Simulation summary

r2SCAN gives the (112) facet of Ag₂BiPd₅ (No. 139) an E_surf of 1.24 J m⁻².
HSE06 predicts that aluminium arsenite (No. 148) has an average volume per atom of 14.5 Å3/atom.
r2SCAN predicts that the (110) surface of Ta2Nb2Ru (I4/mmm) (remark: on (110), O next to Nb and Ta, H to Ta) has an activation barrier Ea for H₂O(ads) dissociation calculated with the r2SCAN functional of 0.18 eV and a r2SCAN transition-state energy for H₂O dissociation of -0.68 eV.
r2SCAN+rVV10 gives AlBe₄Ir (No. 216) a formation energy of -0.62 eV atom⁻¹.
r2SCAN+rVV10 predicts that the (102) facet of Cl₅ErRb₂ (No. 62) has an E_surf of 0.22 J m⁻².
r2SCAN gives the (21-31) facet of CuLaNi₄ (No. 187) an E_surf of 1.80 J m⁻².
r2SCAN, initial state alone predicts that LuAM (No. 14) (element: Al) has a mean initial-state Al 2p3/2 core-level binding energy of 68.70 eV and a span of 2p3/2 core-level energies over all aluminum sites without final-state effects of 0.11 eV.
r2SCAN+U predicts that V_{O}× in CaCrNbO₆Sr (No. 7) (O-rich chemical potentials) has a formation energy E_f of 6.04 eV.
r2SCAN+rVV10 predicts that Ba₂O₅Se (No. 107) has an elongation of the equilibrium morphology of 1 and a Wulff shape flatness of 1.09.
r2SCAN gives Ni₃RuSi₄ (No. 146) a net magnetic moment μ of 0.00 μB per atom.
r2SCAN predicts that Ba₂₄CrO₄₀Sn₇ (No. 82) has an incompressibility of 45 GPa.
r2SCAN gives the (100) surface of Ta7Nb8TlC16 (P-1) an E_surf of 1.31 J m⁻².
r2SCAN predicts that BiLaY (No. 129) has an average volume per atom of 32.9 Å3/atom.
RPBE predicts that the (102) facet of Al₂CoNi (No. 123) has a DFT-RPBE adsorption energy E_ads of N of 0.02 eV.
r2SCAN+rVV10 predicts that Mn₂Se₆Ta (No. 12) has a formation energy of -0.75 eV atom⁻¹.
HSEsol gives c-boron monoarsenide (spin-paired calculation) an average volume per atom of 13.4 Å3/atom. Experimentally, BAs (F-43m) has a volume of 13.63 Å³/atom (diffraction).
r2SCAN+rVV10 gives SSc₂Se₂ (No. 70) a shear modulus G of 39 GPa and a Young's modulus of 95 GPa.
r2SCAN gives Al₁₁Ti₅ (No. 119) an average volume per atom of 15.7 Å3/atom.
HSE06 gives monoclinic calcium pyroniobate a calculated energy band gap of 4.70 eV. Experimentally, Ca2Nb2O7 (phase not stated) has a band gap of 4.3 eV (powder).
band alignment (HSE06, as a correction to r2SCAN+rVV10) gives the (111) facet of AgCl₆Cs₂Sc (No. 225) (remark: about 0.8 eV more on a face of like energy) a height of the HSE06 conduction band edge above the water reduction level at pH 7 of 1.90 eV.
r2SCAN gives CuLuS₃Sr (No. 63) a r2SCAN electronic dielectric constant of 6.05.
r2SCANh gives Ba₇O₄₈Pt₈SrTe₈ (No. 149) a calculated energy band gap of 3.64 eV.
r2SCAN+rVV10 predicts that the (103) facet of Dy₂NiSb₄ (No. 115) (spin-paired calculation) has an E_surf of 1.12 J m⁻².
r2SCAN gives interstitial He in Ti5P3 (Pnma) a binding energy of a single interstitial He atom of -3.11 eV, a lattice volume expansion due to a single helium interstitial of 7.2 Å³ and a ΔM_tot of the cell on adding one He atom of 0.00 Bohr magnetons.